Computed values

Formula & Space group & Case & Functional & Remark & Result & experimental value \\
\hline
Cd$_{2}$HgTe$_{3}$ & I-4m2 & (001)-plane biaxial strain: -2.4% & WC & - & strain energy 5.469 meV/atom; direction-averaged in-plane stress σ$_{ip}$ (positive for tension) -1.105 GPa & - \\
stannite CuZn$_{2}$InSe$_{4}$ & - & - & DFT (r2SCAN) & - & calculated band gap 0.70 eV & - \\
cubic STO & - & +2% [110] uniaxial strain, lateral dimensions fixed & GW (G₀W₀@PBE) & - & calculated band gap 3.23 eV & unstrained SrTiO3 (Pm-3m): band gap 3.2 eV (powder, photoelectrochemical photocurrent spectrum) \\
CuBiBr$_{2}$I$_{2}$ & P2/m & - & vdW-DF-C09 & doubtful & harmonic average of the effective mass of holes over crystal directions 1.006 mₑ & - \\
Ga$_{4}$P$_{2}$AsSb & P-42m & - & PBE+D3(BJ) & - & c$_{13}$ 47.22 GPa; c$_{33}$ 106.2 GPa; c$_{44}$ 53.10 GPa; ν$_{H}$ 0.241; Vickers hardness predicted by an empirical model 6.287 GPa; polycrystalline longitudinal elastic wave velocity v$_{l}$ 5.052 km s⁻¹ & - \\
L10 iron platinum & P4/mmm & - & MEAM (force field) & - & volume per atom 13.3 A^3/atom & volume 13.70 Å³/atom (diffraction) \\
In$_{3}$PSb$_{2}$ & I4/mmm & +0.8% uniaxial deformation along [001] & DFT (PBE) & - & ⟨ε$_{⊥}$⟩ -0.212 % & - \\
Mo2SSe2Te & P21/m & - & PBE+D3(BJ) & - & effective mass of electrons 0.61 mₑ & - \\
MgSnN2 & P3m1 & - & DFT (PBEsol) & - & density 5.058 g/cc; avg. NN distance r$_{NN}$ 2.046 angstrom; unit-cell edge length a 3.420 angstrom; lattice constant c 5.543 angstrom; d$_{avg}$ (Sn site to first-shell neighbours) 1.994 angstrom & - \\
antimony(III) telluride & C2/c & at 2 gigapascals & rev-vdW-DF2 & doubtful & DOS within ~0.2 eV of E$_{F}$ 0.384 states/eV per atom; enthalpy relative to the R-3m phase 105.6 meV/atom & - \\
GaAl$_{2}$Sb$_{3}$ & P3m1 & - & PBEsol+D3(BJ) & - & volume per atom 28.0 A^3/atom & - \\
TiW$_{4}$Ru$_{5}$ & P4/mmm & (001)-plane biaxial strain: +0.8% & DFT (r2SCAN) & - & volume per atom 14.8 A^3/atom & - \\